{"formula": "In2GaAlO6", "sg": "R-3", "xc": "HSE06@PBE", "calculated smallest direct gap [eV]": 3.598}
{"formula": "TaSnSe4", "sg": "P2/m", "case": "isolated sheet, layer count 1", "xc": "DFT (LDA)", "density of states within about 0.2 eV of the Fermi level [states/eV per atom]": 0.442}
{"formula": "MgZnO2", "sg": "P4/mmm", "xc": "DFT-PBE", "density [g/cm³]": 5.101, "mean distance to the nearest neighbour [Å]": 2.144, "mean distance from Mg to its 6 nearest neighbours [Å]": 2.148, "mean distance from Zn to its 6 nearest neighbours [Å]": 2.148}
{"formula": "rock-salt ZrC", "sg": "Fm-3m", "case": "neutral Zr interstitial, 54-atom cell, Zr-rich", "xc": "DFT-PBEsol", "formation energy [eV]": 9.5}
{"formula": "Pt3PdBi3Sb5", "sg": "P1", "xc": "MACE-MPA-0 (machine-learned potential)", "formation energy [eV per atom]": -0.4}
{"formula": "Hf5N5O2", "sg": "C2/m", "case": "neutral N-site vacancy (site 3 of 3), 36-atom host supercell", "xc": "DFT-PBE", "mean outward shift of the defect site's first shell of neighbours [Å]": 0.072, "largest shift of a host atom [Å]": 0.170}
{"formula": "SiO2", "case": "(001) film, about 7 Å thick, with Se for the outermost O", "xc": "DFT-PBE", "calculated smallest direct gap [eV]": 2.428}
{"formula": "Ga2AlSbAs2", "sg": "C2", "xc": "MACE-MPA-0 (machine-learned potential)", "formation energy [eV per atom]": -0.3}
{"formula": "(100) CaNi2Si2 surface", "sg": "I4/mmm", "case": "7.9 Å thick", "xc": "DFT-PBEsol", "mean distance to the nearest neighbour [Å]": 2.377, "distance between the film's outermost nuclei [Å]": 6.130, "shortest distance between two atoms [Å]": 2.213}
{"formula": "(110) alpha-Ca surface", "case": "17.4 Å thick", "xc": "DFT-PBEsol", "density of states within about 0.2 eV of the Fermi level [states/eV per atom]": 1.368}
{"formula": "AlGaAs2", "sg": "Cm", "case": "(010) surface, 6.0 Å film", "xc": "DFT-r2SCAN", "electron affinity [eV]": 4.5}
{"formula": "AlN", "sg": "P-6m2", "xc": "rev-vdW-DF2", "volume [Å³ per atom]": 12, "experiment": "AlN (P63mc): volume 10.43 Å³/atom (diffraction)"}
{"formula": "ThCoSn", "sg": "P-62m", "case": "Al substituting for Sn, 1 in 9", "xc": "DFT-r2SCAN", "lattice constant a [Å]": 7.335, "lattice constant c [Å]": 4.028, "mean distance from the doped site to its 12 nearest neighbours [Å]": 3.017, "change in volume per atom [%]": -1.059}
{"formula": "WTiSe4", "sg": "Pmma", "xc": "rev-vdW-DF2", "formation energy [eV per atom]": -0.7}
{"formula": "(10-10) wurtzite InP surface", "sg": "P6_3mc", "case": "7.1 Å thick", "xc": "PET-OMat-S (machine-learned potential)", "surface energy [J/m²]": 0.5, "experiment": "InP (F-43m): surface energy 0.86 J/m² ((110) face, fracture surface energy)"}
{"formula": "ZnAg3", "sg": "P6_3/mmc", "xc": "DFT-r2SCAN", "volume [Å³ per atom]": 16}